Simulation summary

| Crystal | Space group | Case | Functional | Remark | Result | experiment |
|---|---|---|---|---|---|---|
| O2SnZn | P-6m2, no. 187 | on the lattice of CuZnO2 | HSE03 | - | calculated VBM–CBM gap 0.00 eV | - |
| Zr6Co8Ni8Ga7 | Fm-3m | - | DFT-PBE | - | cell volume per atom 13.6 Å^3/atom | - |
| In4S3Te3 | Cm, no. 8 | -2% biaxial strain in the (100) plane | PBE+D3(BJ) | - | cell volume per atom 26.3 Å^3/atom | - |
| GePt6Si2 | P31m, no. 157 | +2.25% biaxial strain in the (0001) plane | r2SCAN+rVV10 | - | DOS within ~0.2 eV of E_F 0.167 states/eV per atom; E_strain 8.067 meV per atom; mean in-plane stress (negative in compression) 3.745 GPa | - |
| CoCu | R-3m, no. 166 | - | EAM (force field) | - | compression modulus 140 GPa | - |
| O3ScY | P3m1, no. 156 | - | DFT-PBE | - | mass per unit volume 4.794 g/cm³; average distance from each atom to its closest neighbor 2.172 Å; unit cell dimension a 3.543 Å; length of lattice vector c 5.795 Å; average Sc-site bond length (7 nearest neighbors) 2.298 Å | O3ScY (perovskite, Pnma): density 4.931 g/cm³ (from unit-cell volume) |
| In3GaN4 | P2/m | - | DFT-PBEsol | - | cell volume per atom 11.9 Å^3/atom | - |
| HfS4Zr | P-4m2, no. 115 | - | DFT-PBEsol | - | formation energy -1.40 eV/atom | - |
| Hf2O6PbSn | P4/mmm, no. 123 | - | MACE-MPA-0 (machine-learned potential) | - | G_H 77.33 GPa; Young's modulus (Voigt–Reuss–Hill average) 201.6 GPa; C11 319.3 GPa; C12 95.77 GPa; C13 97.03 GPa; C33 319.9 GPa | - |
| Ta2W2Ge3Si5 | Pm | +1.2% uniaxial strain along [001] | DFT-r2SCAN | - | d_max from Ge to its first coordination shell 2.769 Å; mean transverse normal strain -0.141 % | - |
| Hf3N2Zr | Amm2, no. 38 | -1.2% uniaxial strain along [001] | DFT-PBEsol | - | unit cell dimension a 3.243 Å; lattice parameter b 7.495 Å; length of lattice vector c 7.454 Å; mass per unit volume 12.00 g/cm³; average distance from each atom to its closest neighbor 2.204 Å; shortest Hf–neighbor distance in the first coordination shell 2.188 Å | - |
| C2FSc3 | P-3m1, no. 164 | P-3m1 order with 17% unlike pairs | r2SCAN+rVV10 | - | calculated VBM–CBM gap 0.00 eV | - |
| cobalt blue (CoAl2O4) | - | - | rigid-ion Morse (force field) | - | cell volume per atom 9.4 Å^3/atom | - |
| CsCuN2Ti | P-4m2, no. 115 | - | RPBE | - | harmonic average of the effective mass of holes over crystal directions 1.367 m0 | - |
| PbBi | P4/mmm | -1% biaxial strain in the (110) plane | PET-OMAD-S (machine-learned potential) | - | E_strain 0.521 meV per atom; mean in-plane stress (negative in compression) -0.279 GPa | - |
| Ba2O6RuTa | P4/mmm, no. 123 | +3.6% biaxial strain in the (001) plane | DFT-PBE | - | magnetic moment 0.13 μB per atom | - |
| Cu2MgO4Si | P-3m1, no. 164 | - | DFT-PBE | - | formation energy -1.30 eV/atom | - |
| C2TaZr | R-3m, no. 166 | +2% uniaxial strain along [0001] | DFT-r2SCAN | - | calculated VBM–CBM gap 0.00 eV | - |
| MgCoCr4O8 | F-43m | - | PBE+U | - | formation energy -2.38 eV/atom | - |
| Li2NiZrO4 | C2/m | -2.4% uniaxial strain along [010] | DFT-PBE | - | cell volume per atom 9.9 Å^3/atom | - |
| rubidium bromide | Pm-3m, no. 221 | -1% biaxial strain in the (001) plane | GW (G₀W₀@PBE) | - | calculated VBM–CBM gap 6.91 eV | unstrained RbBr (rocksalt, Fm-3m): band gap 7.4 eV |
| B3 aluminum phosphide | - | - | DFT-r2SCAN | - | ν (Hill average) 0.260; empirical-model Hv 7.875 GPa; longitudinal sound velocity v_l (polycrystalline) 8.268 km s⁻¹; transverse elastic wave velocity in the polycrystal 4.712 km s⁻¹; Θ_D (elastic) 569.8 K | Vickers hardness 9.4 GPa (zincblende), Debye temperature 687 K (300 K) |
| Al2PAs | P3m1 | +2% biaxial strain in the (0001) plane | DFT-r2SCAN | - | low-frequency dielectric constant 10.1 | - |
| Cd2MgO3 | P-3m1, no. 164 | +2% biaxial strain in the (0001) plane | HSE06@PBE | - | calculated E_g (direct) 1.827 eV | - |
| Ba2BiNbO6 | P4/mmm, no. 123 | at 6 GPa | DFT-PBE | - | calculated VBM–CBM gap 0.00 eV | Ba2BiNbO6 (double perovskite, R-3): band gap 2.8 eV (film, 300 K, UV-vis-NIR absorption) |
| SiSn | R-3m, no. 166 | +2% biaxial strain in the (11-20) plane, other dimensions held | GFN1-xTB (tight binding) | without LO-TO splitting | highest optical phonon frequency at Γ 447 cm⁻¹ | - |
| SSe3W2 | - | free-standing 2D crystal, +3% uniaxial strain along a shortest lattice vector, other dimensions held | DFT-PBE | - | E_vac − E_CBM 3.86 eV | - |
| C4GeSi4Sn | Imm2, no. 44 | +1% biaxial strain in the (001) plane | MACE-MPA-0 (machine-learned potential) | - | cell volume per atom 13.2 Å^3/atom | - |
| Ca3Ga | Fm-3m, no. 225 | - | MACE-MPA-0 (machine-learned potential) | - | cell volume per atom 30.3 Å^3/atom | - |
| tetragonal rutile vanadium dioxide | - | +1% biaxial strain in the (001) plane, other dimensions held | DFT-PBEsol | doubtful | calculated VBM–CBM gap 0.00 eV | unstrained VO2 (P21/c): band gap 0.7 eV (300 K) |
| Ce3Ga | Pm-3m, no. 221 | - | DFT (LDA) | - | cell volume per atom 22.4 Å^3/atom | - |
| Ge3Sn | P-4m2, no. 115 | +2% uniaxial strain along [110], other dimensions held | DFT-PBEsol | - | DOS within ~0.2 eV of E_F 0.065 states/eV per atom; E_strain 2.716 meV per atom; uniaxial stress (+ tensile, − compressive) 1.821 GPa | - |